{"compound": "orthorhombic GeSi₃", "space_group": "Pmn2₁", "method": "r2SCAN", "atomic volume [Å³ per atom]": 20.8}
{"compound": "zincblende aluminium arsenide", "system": "(110) biaxial strain, ε = -1.6%", "method": "RPBE", "atomic volume [Å³ per atom]": 23.8, "lab value": "unstrained AlAs (F-43m): volume 22.67 Å³/atom (diffraction)"}
{"compound": "rhombohedral HfTi₄C₂N₃", "space_group": "R3m", "method": "GFN1-xTB (tight binding)", "atomic volume [Å³ per atom]": 9.8}
{"compound": "PbSn4Te5", "space_group": "I4/mmm", "method": "PBEsol", "atomic volume [Å³ per atom]": 31.6}
{"compound": "Ti3V2CN4", "space_group": "R3m", "method": "GFN1-xTB (tight binding)", "atomic volume [Å³ per atom]": 8.6}
{"compound": "CSi3", "space_group": "P-4m2", "method": "GFN1-xTB (tight binding)", "atomic volume [Å³ per atom]": 16.0}
{"compound": "monoclinic Ge₂SiN₄", "space_group": "P2₁/m", "system": "(010) biaxial strain, ε = -1.6%", "method": "SevenNet-l3i5+D3(BJ) (machine-learned potential)", "atomic volume [Å³ per atom]": 11.5}
{"compound": "tetragonal Ti₃Fe₅B₂", "space_group": "P4/mbm", "method": "PBE", "atomic volume [Å³ per atom]": 10.8}
{"compound": "trigonal B₈NAs₄Sb₃", "space_group": "P3m1", "method": "PBEsol", "atomic volume [Å³ per atom]": 14.4}
{"compound": "rhombohedral RhCu₅Al₂", "space_group": "R3̄m", "method": "PBEsol", "atomic volume [Å³ per atom]": 12.4}
{"compound": "monoclinic K₆TaNbSe₁₆", "space_group": "C2", "system": "(001) biaxial strain, ε = -1%", "method": "SevenNet-0 (machine-learned potential)", "atomic volume [Å³ per atom]": 31.8}
{"compound": "tetragonal MgGeSi₂N₄", "space_group": "I4̄", "system": "external pressure of 16 GPa", "method": "r2SCAN", "atomic volume [Å³ per atom]": 10.4}
{"compound": "orthorhombic V₃Cr₆Co₃C₂", "space_group": "Imm2", "method": "PBE", "atomic volume [Å³ per atom]": 10.9}
{"compound": "trigonal Cd₄HgSe₅", "space_group": "P3m1", "system": "(0001) biaxial strain, ε = -1.2%", "method": "CHGNet 0.3.0 (machine-learned potential)", "atomic volume [Å³ per atom]": 29.9}
{"compound": "monoclinic Mo₂PtNi", "space_group": "P2/m", "method": "optB88-vdW", "atomic volume [Å³ per atom]": 14.6}
{"compound": "orthorhombic Se₂MoO₉", "space_group": "Cmmm", "system": "external pressure of 6 GPa", "method": "PET-MAD-S 1.6 (machine-learned potential)", "atomic volume [Å³ per atom]": 12.4}